First-principles data

DFT-PBEsol gives lanthanum niobate (LaNbO4) (#115) an atomic volume of 12.4 Å3/atom. In the lab, LaNbO4 (C2/c) shows a volume of 13.95 Å³/atom (diffraction).
PET-OMAD-S (machine-learned potential) gives Nb2N2O (I4/mmm) (at 4.5 GPa) an atomic volume of 15.2 Å3/atom.
MS2 gives strontium titanate (SrTiO3) (#38) (remark: doubtful) an atomic volume of 12.0 Å3/atom. Experimentally, SrTiO3 (Pm-3m) has a volume of 11.91 Å³/atom (diffraction).
DFT-PBE gives Ga2Al3P5 (I-4m2) (at 4.5 GPa) an atomic volume of 19.8 Å3/atom.
GFN1-xTB (tight binding) predicts that Al2Ga2NAs3 (#6) has an atomic volume of 19.7 Å3/atom.
DFT-PBEsol predicts that Sn6SiC5 (#8) has an atomic volume of 18.1 Å3/atom.
DFT (r2SCAN) gives zuktamrurite (iron diphosphide) an atomic volume of 12.6 Å3/atom.
PET-MAD-S 1.6+D3(BJ) (machine-learned potential) gives sodium nitrate (NaNO3) (#160) an atomic volume of 11.5 Å3/atom. Measurements on NaNO3 (R-3c) find a volume of 12.50 Å³/atom (diffraction).
SevenNet-0 (machine-learned potential) predicts that PbTiO2S (#25) (remark: doubtful: it relaxed to a cell whose proportions differ from the given one's by over 8%) has an atomic volume of 17.0 Å3/atom.
DFT (LDA) gives ZrTiO4 (Cmmm) (-1.5% uniaxial strain along [001]) an atomic volume of 11.2 Å3/atom.
RPBE predicts that ordered CdS0.5Se0.5 (#115) ((001) in-plane biaxial strain of -3%) has an atomic volume of 28.2 Å3/atom.
DFT-PBEsol predicts that Ta2Nb3C2N3 (Amm2) (+1.2% biaxial strain in the (001) plane) has an atomic volume of 11.1 Å3/atom.